Computed values

crystal & space group & system & functional & remark & result & experiment \\
\hline
SnZrS4 & - & ultrathin sheet & GGA-PBEsol & doubtful: the gap is so narrow that the bands may be inverted & conduction-band effective mass 0.37 m₀ & - \\
AlB5N6 & Amm2 & - & PBE+D3(BJ) & - & conduction-band effective mass 0.93 m₀ & - \\
B2PN & - & ultrathin sheet, +3% in-plane biaxial strain & HSE03 & - & electron affinity χ 3.01 eV & - \\
ordered AlAs0.5Sb0.5 & Cm & Cm configuration, 61% heteroatomic pairs & GGA-PBEsol & - & mean atomic volume 26.0 Å^3/atom & - \\
CoPd & Pm-3m & - & GGA-PBE & - & total magnetic moment per atom 1.13 μ_B/atom & CoPd (phase not stated): saturation moment per atom = 1.16 μB \\
ZrAu4 & Pnma & +1.12% shear strain between [100] and [010] & GGA-PBE & - & avg. NN distance rNN 2.872 angstrom; minimum first-shell distance around Au 2.837 angstrom; maximum first-shell bond length around gold 3.040 angstrom & - \\
B2 MgAg & Pm-3m & +3% uniaxial strain along [110] & PBE+SOC & without LO-TO splitting & top zone-centre optical mode 207 cm-1 & - \\
ScInCd2Al2O8 & Pm & - & SevenNet-0 (machine-learned potential) & - & mean atomic volume 12.5 Å^3/atom & - \\
Ti3VSi2Ge2 & Pmmm & - & AM05 & - & electronic density of states near the Fermi level (within about 0.2 eV) 0.688 states/eV per atom & - \\
ordered W0.5Mo0.5Se2 & - & ultrathin sheet, in-plane uniaxial ε = +1.5%, ⊥ shortest lattice translation & GGA-PBEsol & - & calculated minimum direct band gap 1.415 eV & - \\
Sn3N4 & I-43d & - & GGA-PBE & - & VRH shear modulus G 43.66 GPa; modulus of elasticity (Hill average) 111.2 GPa; elastic tensor component C11 107.8 GPa; elastic tensor component C12 68.53 GPa; elastic tensor component C44 73.94 GPa & Sn3N4 (γ, spinel, Fd-3m): shear modulus = 64 GPa (nanoindentation) \\
CsNaF2 & R-3m & - & PBE+D3(BJ) & without LO-TO splitting & top zone-centre optical mode 266 cm-1 & - \\
ScPS4 & I-4 & - & TPSS & - & mean atomic volume 24.2 Å^3/atom & - \\
MoAg6 & Fm-3m & uniaxially strained by -1.5% along [111], zero transverse strain & GGA-PBE & - & total magnetic moment per atom 0.58 μ_B/atom & - \\
hcp Y & P63/mmc & +1.5% uniaxial strain along [11-20] & GGA-PBEsol & - & lowest optical phonon frequency at Γ (imaginary shown as negative) 91.21 cm-1 & - \\
ordered Hf0.5Ti0.5O2 & P-4m2 & - & GW (G0W0 from LDA) & - & calculated minimum direct band gap 4.038 eV & - \\
BiSBr & - & ultrathin sheet, -0.75% in-plane biaxial strain & GGA-PBE & - & strain-induced change in total energy 0.797 meV per atom; mean normal membrane stress (tension positive) -0.443 N/m & - \\
ordered Sn0.5Ge0.5Se0.5Te0.5 & R3m & uniaxially strained by +3% along [0001], zero transverse strain & GGA-PBE & - & strain-induced change in total energy 2.514 meV per atom; σ_uniaxial (tensile > 0) 0.911 GPa & - \\
Na2Nb3S6 & R32 & - & GGA-PBEsol & - & calculated VBM–CBM gap 0.00 eV & - \\
HfZrO4 & P-4m2 & - & mBJ+SOC & - & calculated minimum direct band gap 5.360 eV & - \\
RbH8ScN4 & P4/n & - & GGA-PBEsol & - & conduction-band effective mass 0.46 m₀ & - \\
Ta4CrC5 & R-3m & -1.5% biaxial strain in the (10-10) plane & PET-OMat-S (machine-learned potential) & - & mean atomic volume 10.5 Å^3/atom & - \\
WCrSb2Cl2 & P-6m2 & - & rev-vdW-DF2 & - & electronic density of states near the Fermi level (within about 0.2 eV) 0.884 states/eV per atom; spin polarization ratio near the Fermi energy 51.39 %; maximum local spin moment 3.596 μB & - \\
TiNb2TaO8 & Pm & - & DFT-LDA & doubtful: it includes the strain energy of another functional's geometry & heat of formation -3.05 eV atom⁻¹ & - \\
Tl2BC2 & I4/mmm & - & PET-MAD-S 1.6 (machine-learned potential) & - & lowest optical phonon frequency at Γ (imaginary shown as negative) 44.01 cm-1 & - \\
RuCoNiSi6 & P3m1 & +2% equibiaxial strain in (0001) & GGA-PBE & - & electronic density of states near the Fermi level (within about 0.2 eV) 0.373 states/eV per atom & - \\
Ba2HfPbO6 & P4/mmm & -0.75% biaxial strain in the (001) plane & PET-OMAD-S (machine-learned potential) & - & strain-induced change in total energy 1.624 meV per atom; mean in-plane stress σ∥ (positive = tensile) -2.349 GPa & - \\
CoPt & Pm-3m & - & DFT-LDA & - & electronic density of states near the Fermi level (within about 0.2 eV) 1.913 states/eV per atom; Fermi velocity averaged over the Fermi surface 2.203 10⁵ m/s; spin polarization ratio near the Fermi energy -69.19 %; maximum local spin moment 1.759 μB & CoPt (P4/mmm): ordered moment = 1.7 μB (powder, for Co, neutron diffraction) \\
Mn2CoO3 & Immm & -0.8% equibiaxial strain in (001) & GGA-PBEsol & - & mean atomic volume 9.6 Å^3/atom & - \\
Pt2CuZn & Fm-3m & - & GGA-PBEsol & - & volumetric mass density 15.94 g/cm^3; avg. NN distance rNN 2.599 angstrom; lattice constant a 6.003 angstrom; average of the 8 shortest interatomic distances from the Zn site 2.599 angstrom & - \\
MoC2 & P6_3/mmc & - & r²SCAN & - & electronic density of states near the Fermi level (within about 0.4 eV) 0.213 states/eV per atom & - \\
SrMg2N2 & P4mm & under uniaxial strain of -0.5% in the [100] direction & GGA-PBEsol & - & reciprocal of the direction-averaged inverse hole effective mass 1.151 m₀; strain-induced change in total energy 0.234 meV per atom; σ_uniaxial (tensile > 0) -0.863 GPa & - \\